NiPtTe10 (C2/m)
functional: GGA-PBEsol
polycrystalline P-wave velocity: 3.089 km s⁻¹
transverse elastic wave velocity in the polycrystal: 1.715 km s⁻¹
elastic-constant Debye temperature TD: 188.2 K

Ge3Bi10Se2Te21 (P3, No. 143), far pair
functional: r²SCAN
calculated gap between the highest occupied and lowest unoccupied levels: 0.023 eV

Ag3Cu4 (R-3m)
functional: EAM (force field)
minimum optical phonon frequency ω_min at the Γ point (imaginary modes negative): 38.86 cm⁻¹

chalcopyrite MgSiP2, Ge-on-P substitution, 1 in 20
functional: r²SCAN
substitution energy: 2.0 eV

Ba2TiO4 (P21/c), Sb substituting for Ti, 1 in 4
functional: RS-DDH
calculated gap between the highest occupied and lowest unoccupied levels: 2.466 eV
net μ_spin per cell: 1 Bohr magnetons
largest local magnetic moment (spin contribution): 0.258 Bohr magnetons

Ir2RhCo4Ni (P4/mmm), neutral Co-on-Ni antisite, 32-atom cell, from the pure elements
functional: GGA-PBEsol
formation enthalpy: 0.0 eV

Rh3La2Ge (P63/mmc, No. 194), Sb-on-Ge substitution, 1 in 6
functional: vdW-DF2
remark: doubtful: it includes the strain energy of another functional's geometry
substitution energy: 0.0 eV

C54 TiSi2, Mg-on-Ti substitution, 25% Mg
functional: r²SCAN
lattice parameter a: 4.777 Å
length of lattice vector b: 8.362 Å
lattice constant c: 8.705 Å
⟨dNN⟩ (dopant site, 10-fold coordination): 2.789 Å
relative change in mean atomic volume: 3.774 %

Co2Pt3NiAu2 (P-1)
functional: GGA-PBEsol
volume: 14 Å³ per atom

HfNb2Si2 (P4/mbm), (100) surface, 13.6 Å film
functional: r²SCAN
electron work function: 4.1 eV

C40 NbGe2, neutral Nb on the Ge site, 27-atom cell, Ge-rich
functional: PET-OMAD-S (machine-learned potential)
formation enthalpy: 2.6 eV

FeRuP4(110) surface (P2/m, No. 10), 9.7 Å film
functional: r²SCAN+rVV10
surface energy: 1.9 J/m^2

β-SbO2 (C2/c), (001) surface, 6.5 Å film
functional: LDA
remark: doubtful: it includes the strain energy of another functional's geometry
surface energy: 1.8 J/m^2

Cu2AgNi (I4/mmm, No. 139)
functional: TM
remark: doubtful: it includes the strain energy of another functional's geometry
heat of formation: 0.1 eV per atom

SrCa2Zn2 (Cmmm), (100) surface, 6.6 Å film
functional: PET-OMAD-S (machine-learned potential)
surface energy: 0.5 J/m^2

HfAg2RbCsSe4 (P2, No. 3), Sc-on-Hf substitution, 1 in 4
functional: MS0
remark: doubtful: it includes the strain energy of another functional's geometry
substitution energy: 0.6 eV

ZrScMg (P4/nmm, No. 129)
functional: GGA-PBEsol
heat of formation: 0.0 eV per atom

AlNi2Hf2Sb (I-42d, No. 122)
functional: EV93
remark: doubtful
me*: 0.54 m0

ordered Sr0.8Ca0.2Te(110) surface (I4/mmm, No. 139), 9.8 Å film
functional: HSE
calculated Eg: 2.7 eV

HfC2 (Cmmm, No. 65)
functional: r²SCAN
volume: 10 Å³ per atom

Zn3Pd2Sr2 (C2/m, No. 12), neutral missing Zn atom (4-fold site), 28-atom cell
functional: r²SCAN
DOS within ~0.4 eV of EF: 0.422 states/eV per atom

CuIr2Sc4Mg (R-3m, No. 166), neutral Ir on the Sc site (next to 1 Cu, 4 Ir, 3 Mg and 6 Sc), 32-atom cell, from the pure elements
functional: HSE
remark: doubtful: it includes the strain energy of another functional's geometry
formation enthalpy: 0.7 eV

GaSc3Mg2O8 (Cm, No. 8), N-on-O substitution (site 5 of 8), 1 in 16
functional: HSE
remark: doubtful
calculated width of the largest electronic gap close to EF: 2.413 eV

NbSrO3(11-20) surface (R-3c, No. 167), 11.4 Å film
functional: BEEF-vdW
remark: doubtful: it includes the strain energy of another functional's geometry
surface energy: 1.3 J/m^2

Sc4PtAu3 (Pmmm), neutral Pt vacancy, 32-atom cell
functional: r²SCAN+D3(BJ)
DOS within ~0.4 eV of EF: 0.670 states/eV per atom

InAg5Sr(100) surface (I-4m2, No. 119), 7.2 Å film
functional: HSEsol
calculated Eg: 0.0 eV

PbFe2Sr2BaO9 (P-3m1, No. 164)
functional: GGA-PBEsol
heat of formation: -1.9 eV per atom

24R-SiC, Pd-on-Si substitution (site 6 of 8), 3.12% Pd
functional: MS0
calculated gap between the highest occupied and lowest unoccupied levels: 0.226 eV

NbMn (Pm-3m)
functional: SevenNet-l3i5 (machine-learned potential)
volume: 14 Å³ per atom

CuSc4C2Sb (P-6m2, No. 187), Pb-on-Sb substitution, 1 in 4
functional: HSE
remark: doubtful: the cells may differ in a second way, such as a distortion that only some of them made, so their differences needn't come from the stated change
substitution energy: 0.4 eV

Cu3Au-type Pd3Pu
functional: GGA-PBEsol
volume: 16 Å³ per atom
measured: volume 17.29 Å³/atom (diffraction)

SnTiZrS6 (R3, No. 146), two-dimensional crystal, 2 layers
functional: HISS
remark: doubtful: the cells may differ in a second way, such as a distortion that only some of them made, so their differences needn't come from the stated change
calculated minimum direct band gap: 2.141 eV